CsCdCl$_{3}$ [No. 221], on the lattice of CsCdBr3 / r²SCAN / bulk modulus: 15 GPa
NiFe [Cm], +1% biaxial strain in the (001) plane / PET-OMat-S (machine-learned potential) / volume: 11.3 Å³ per atom [expt.: unstrained NiFe (P4/mmm): volume = 11.49 Å³/atom (diffraction)]
AgAl [No. 65], at 10 GPa / LDA / density of states within about 0.2 eV of the Fermi level: 0.247 states/eV per atom / mean Fermi velocity: 10.16 10⁵ m/s
antifluorite Mg$_{2}$Si / HSEsol / computed smallest direct gap: 2.532 eV [expt.: smallest direct gap = 2.27 eV (antifluorite, E0 transition at k = 0, tentative assignment, electroreflectance)]